First-principles data

compound & symmetry & system & functional & remark & result & measured \\
\hline
RbEuS₂ & R3̄m & - & r²SCAN & the magnetic order is undecided & site magnetic moment (max.) 6.33 μ_B; spontaneous magnetization 0.60 T; energy change from FM to the most stable non-FM ordering 0.0 meV per magnetic atom & - \\
V2Se9 & C2/c & - & r2SCAN+rVV10 & - & shear modulus 8 GPa; E 22 GPa & - \\
Sr₃Mn₂Sb₂Te₂ & R3̄m & - & HSE & - & theoretical E_gap 1.1 eV & - \\
Hf₃Ta₃Sn₅ & P6₃/mmc & NSP calculation & r²SCAN & - & volume per atom 21 A^3/atom & - \\
Li4MoO4 & Cmcm & - & r²SCAN & - & volume per atom 10 A^3/atom & - \\
Ti₄CO₄ & P3̄ & - & r2SCAN+rVV10 & - & site magnetic moment (max.) 0.62 μ_B; spontaneous magnetization 0.00 T; magnitude of the spin polarisation P at the Fermi energy 0.00 %; energy change from FM to the most stable non-FM ordering -8.3 meV per magnetic atom & - \\
NiGaSbS₄ & P2₁/m & - & a learned potential, on a structure that the potential relaxed and DFT didn't & - & mean atomic volume of the structure optimised with a machine-learned potential and not with DFT 22.08 A^3/atom; E_f (MLIP energy and geometry, not DFT-relaxed) -0.464 eV/atom; MLP-predicted formation energy with respect to competing phases for a structure relaxed by the MLP only, without DFT 103 meV/atom & - \\
beta-zirconium monosilicide & Cmcm & - & r²SCAN & - & density 5.62 g/cc; cohesive energy per atom 6.16 eV/atom; total density of states (TDOS) at EF 0.244 per eV per atom & ZrSi (B27 orthorhombic, Pnma): density 5.56 g/cm³ \\
Bi₂SiTe₅ & P1 & - & r2SCAN+rVV10 & - & enthalpy of formation -0.2 eV/atom & - \\
CoRhBi₂ & P3̄m1 & - & OFR2 & - & total magnetic moment per atom 0.0 Bohr magnetons per atom & - \\
Cu₂PSe₄F & C2 & - & r2SCAN+rVV10 & - & density 4.40 g/cc; ΔE vs. competing phases 148 meV/atom; cohesive energy per atom 3.35 eV/atom; total density of states (TDOS) at EF 0.41 per eV per atom & - \\
Mo₃Co₂BeC & Fd3̄m & - & r²SCAN & - & bulk elastic modulus 257 GPa & - \\
Sr-åkermanite (Sr2MgSi2O7) & P-421m & pH: 7 & a Pourbaix diagram (r2SCAN, with tabulated energies of ions and oxides) & - & ΔG_pbx (pH 7, 1.23 V) 0.17 eV/atom; proportion of atoms other than O and H forming aqueous or gaseous species at 1.23 V and pH 7 100 %; volume of O-bearing solid corrosion products normalized to the volume of material consumed (pH 7, 1.23 V) 0.0 & - \\
LaAuRuO₄ & Pbcm & - & r²SCAN & - & volume per atom 15 A^3/atom & - \\
AgCuZr₂N₂S₂ & Pm & - & r²SCAN & - & density 5.56 g/cc; ΔE vs. competing phases 63 meV/atom; cohesive energy per atom 5.45 eV/atom & - \\
Cu₂As & Fm3̄m & - & r2SCAN+rVV10 & - & theoretical E_gap 0.0 eV & - \\
LiScCo₂Pd₂Sn₂ & P4mm & (112) surface & r²SCAN & - & surface energy per unit area 1.3 J/m² & - \\
Co₂FeNb₃Te₆ & P31m & - & r2SCAN+rVV10 & - & density 7.04 g/cc; ΔE vs. competing phases 62 meV/atom; cohesive energy per atom 4.58 eV/atom & - \\
LaVAl2 & C2/m & - & r²SCAN & - & enthalpy of formation -0.3 eV/atom & - \\
Hf₂Os₅Al₃ & R3̄m & NSP calculation & r²SCAN & - & enthalpy of formation -0.5 eV/atom & - \\
Cu₂RhTiO₆ & Cccm & - & r²SCAN & - & enthalpy of formation -1.5 eV/atom & - \\
TaFe3 & Cmcm & no spin & r²SCAN & - & density 12.18 g/cc; cohesive energy per atom 5.01 eV/atom; total density of states (TDOS) at EF 1.972 per eV per atom & - \\
Zn₂Ga₂AlAs₃S₂ & R3m & - & HSE & - & volume per atom 22 A^3/atom & - \\
MgGaZrN3 & R3m & - & r²SCAN & - & bulk elastic modulus 183 GPa & - \\
ScAlP & Pnma & - & r2SCAN+rVV10 & - & enthalpy of formation -0.9 eV/atom & - \\
potassium cobalt formate & C2/c & - & r2SCAN+U & - & enthalpy of formation -1.2 eV/atom & - \\
Mg₂Ti(CN₂)N₂ & C2/m & - & r2SCAN+rVV10 & - & theoretical minimum vertical gap between the valence and conduction bands 1.94 eV & - \\
KSr3RuO6 & R-3c & - & HSE & - & theoretical E_gap 2.9 eV & - \\
CoSc₂ZrO₆ & R3 & - & r2SCAN+U & - & total magnetic moment per atom 0.0 Bohr magnetons per atom & - \\
CsMn₂SbBr₂ & P1̄ & - & r2SCAN+rVV10 & - & site magnetic moment (max.) 4.34 μ_B; spontaneous magnetization 0.00 T; magnitude of the spin polarisation P at the Fermi energy 0.00 %; energy change from FM to the most stable non-FM ordering -132 meV per magnetic atom & - \\
BiNbReO6 & Pna21 & - & HSE & - & theoretical minimum vertical gap between the valence and conduction bands 2.39 eV; density 8.34 g/cc; ΔE vs. competing phases 60 meV/atom & - \\
Nb11Tc7O52 & P3 & - & r²SCAN & - & density 3.47 g/cc; ΔE vs. competing phases 29 meV/atom; cohesive energy per atom 5.92 eV/atom & - \\